DFT results

Experiment gives undoped Lu2SiO5 (C2/c) an optical gap of 6.6 eV (8 K). According to PBEsol, a Hf_Lu center (site 2 of 2) in X1-Lu2SiO5 (substitution level 1/8) has a computed largest Eg near the Fermi energy of 4.174 eV and a computed energy of the lowest unoccupied state relative to the highest occupied state of 0.087 eV.
At the HSE06 level, the (100) surface of ScRuNiSi2 (I-4m2) (11.5 Å film) shows a mean density of states in a window of roughly ±0.2 eV centred on EF of 0.330 states/eV per atom.
According to HSE06, intermetallic V4MoIr5(101) surface (P4/mmm, tetragonal) (8.1 Å thin film) has a computed band gap Eg of 0.00 eV.
At the PBEsol level, intermetallic Au5Ag2In3 (C2/c, monoclinic) shows a mean density of states in a window of roughly ±0.4 eV centred on EF of 0.300 states/eV per atom.
According to HSE12s+SOC, a free-standing 2D crystal of TaMoSe4 (tantalum molybdenum selenide) (Cm, monoclinic) (1-layer slab) (remark: doubtful: this k-mesh is coarse for a metal) has an ionisation energy of 5.68 eV.
At the HSE06 level, LiYS2 (lithium yttrium sulfide) (I41/amd, tetragonal) shows a volume per atom of 20.5 Å³ per atom.
At the optPBE-vdW level, Nb3HfV2GeSi2 (Amm2) shows a mean density of states in a window of roughly ±0.4 eV centred on EF of 0.813 states/eV per atom, a spin polarisation of the electronic states near the Fermi level of 7.07 % and a maximum local spin moment of 0.719 μB.
According to PBEsol, the (001) surface of Co5Ga6 (Immm) (12.0 Å film) has a workfunction of 4.79 eV.
According to r²SCAN, a Si_In center (site 1 of 3) in ordered Sc0.5In0.5N (Pm, monoclinic) (substitution level 1/6) has a substitution energy of 0.40 eV.
As measured, undoped Mg2SiO4 (forsterite, Pnma) has a band gap of 7.8 eV. At the r²SCAN level, a Ta_Mg center (4-fold site) in Mg2SiO4 (Cmc21, orthorhombic) (substitution level 1/12) shows a computed largest Eg near the Fermi energy of 2.668 eV and a computed energy of the lowest unoccupied state relative to the highest occupied state of 1.892 eV.
According to r²SCAN, an Al_Cu center in chalcopyrite GaCuTe2 (I-42d, tetragonal) (substitution level 1/8) has a lattice parameter a of 6.108 angstrom, a lattice parameter c of 12.07 angstrom, a mean dopant-site bond length (CN = 4) of 2.636 angstrom and a per-atom volume change ΔV/V0 of 2.964 %.
According to SevenNet-l3i5 (machine-learned potential), Cr5MoGe2 (chromium molybdenum germanide) (P-4m2, tetragonal) has a G_VRH of 69.43 GPa, an E_VRH of 189.0 GPa, a Γ-point frequency of the computational cell's topmost phonon branch of 315.4 cm-1, a formation energy referenced to the Pm-3n phases of Cr3Ge and Mo3Ge of 32.7 meV atom⁻¹, a VRH Poisson's ratio of 0.361 and an aggregate compressional wave velocity VP of 6.213 km/s.
According to rev-vdW-DF2, PtSc6P2Se3 (P-1, triclinic) has a mean density of states in a window of roughly ±0.4 eV centred on EF of 0.501 states/eV per atom.
According to r²SCAN, a Se_As center in Al4N2PAs (P3m1, trigonal) (substitution level 1/4) has a mean density of states in a window of roughly ±0.4 eV centred on EF of 0.126 states/eV per atom.
According to GW (G₀W₀@HSE06), Mg2NiO4 (magnesium nickel oxide) (Cmmm, orthorhombic) has a computed band gap Eg of 3.92 eV.
According to r²SCAN, a Sb_Se center (site 2 of 5) in ordered Cd0.2Hg0.8S0.5Se0.5 (Cm, monoclinic) (with 10% antimony) (remark: doubtful) has a net spin magnetic moment per cell of 0.111 μB and a maximum local spin moment of 0.034 μB.